[PBE+D3(BJ)] CaF4Pb (space group R-3m): Debye temperature from elastic constants = 291.2 K
[PET-MAD-S 1.6 (machine-learned potential)] RbTlTe (space group Pnma): bulk elastic modulus = 13 GPa
[PBE] Cl3P3Sr2Zr2 (space group Amm2): cell volume per atom = 25.1 Å3/atom
[SevenNet-0 (machine-learned potential)] Al2GaInO6 (space group R3), ε_biax = -0.75% in the (0001) plane: cell volume per atom = 10.0 Å3/atom
[PET-OMat-S (machine-learned potential)] Li2H2AsCl (space group Pmm2): cell volume per atom = 16.5 Å3/atom
[PBEsol] Al2GaInN6Sc2 (space group C2), C2 ordering, 57% unlike pairs: lattice parameter a = 5.337 Å, unit-cell edge length b = 9.278 Å, c-axis lattice parameter = 5.290 Å, theoretical density = 5.572 g/cc, average nearest-neighbor distance ⟨dNN⟩ = 2.085 Å
[PBE] 4H-Ge: cell volume per atom = 24.0 Å3/atom [measured: Ge (Fd-3m): volume = 22.64 Å³/atom (298 K, diffraction)]
[vdW-DF2] Mo3ReS8 (space group Imm2), (010)-plane biaxial strain: +2%, cell clamped out of plane: calculated band gap = 0.00 eV